First-principles data

RuAl2 intermetallic (P4/mmm)
functional: SevenNet-l3i5 (machine-learned potential)
highest zone-centre vibration of the computed cell: 397.2 cm⁻¹

Sn7Ge3PbSi (P3m1)
functional: DFT (r2SCAN)
volume: 31.2 Å³ per atom

Hf2N2Se (P-3m1)
functional: DFT (r2SCAN)
remark: without LO-TO splitting
top optical phonon: 599 cm⁻¹

zirconium sulfide Zr2S (P63/mmc)
functional: DFT-PBEsol
elastic constant C33: 271.3 GPa
elastic constant C44: 76.70 GPa
Poisson's ratio (Hill average): 0.287
longitudinal speed of sound in a polycrystal: 5.959 km/s
transverse speed of sound in a polycrystal: 3.258 km/s
elastic Debye temperature: 400.4 K

cesium chromium fluoride Cs2CrF5 (P4/mmm)
functional: r2SCAN+rVV10
volume: 20.9 Å³ per atom

Li2ZnSiSe2S2 (C2)
functional: hybrid DFT (HSE06)
bulk modulus: 43 GPa

Pd7Cu intermetallic (Fm-3m)
functional: hybrid DFT (HSE06)
volume: 14.6 Å³ per atom

gadolinium fluorosulfide (P4/nmm)
functional: SevenNet-l3i5+D3(BJ) (machine-learned potential)
volume: 16.6 Å³ per atom
measured: volume 16.75 Å³/atom (diffraction)

Ti3Mg2 intermetallic (R-3m)
functional: PBEsol+DMFT
largest lasting moment of a d shell in the paramagnet: 0.684 μB
largest instantaneous moment of a d shell: 1.852 μB
mass enhancement of the quasiparticles: 1.508

magnesium cadmium zinc selenide Mg2CdZnSe4 (Pmm2)
functional: r2SCAN+D3(BJ)-ATM
highest zone-centre vibration of the computed cell: 298.7 cm⁻¹

HfPdNiGa intermetallic (F-43m)
functional: DFT-PBEsol
bulk modulus: 176 GPa

molybdenum monocarbide (Cmcm), 8 GPa
functional: DFT (r2SCAN)
remark: without LO-TO splitting
top optical phonon: 555 cm⁻¹

rubidium bromide RbBr2 (C2/m)
functional: DFT (r2SCAN)
density: 3.344 g/cm³
mean distance to the nearest neighbour: 2.951 Å
lattice constant a: 6.643 Å
lattice constant b: 6.643 Å
lattice constant c: 11.52 Å
β of the conventional cell: 106.5 °

LaLuNSeF (C2/m)
functional: DFT (r2SCAN)
remark: doubtful
mean electron mass: 0.73 electron masses

scandium indium aluminum nitride Sc3In2Al2N7 (R-3m), (0001) in-plane biaxial strain of +2%, no out-of-plane cell relaxation
functional: DFT (r2SCAN)
remark: without LO-TO splitting
top optical phonon: 680 cm⁻¹

ordered HgS0.6Te0.4 (R3m)
functional: GAM
volume: 32.5 Å³ per atom